Simulation summary

| compound | space group | method | volume [Å³ per atom] | expt. |
|---|---|---|---|---|
| NbRh | P2/m | r2SCAN meta-GGA | 15.7 | NbRh (P4/mmm): volume = 15.38 Å³/atom (diffraction) |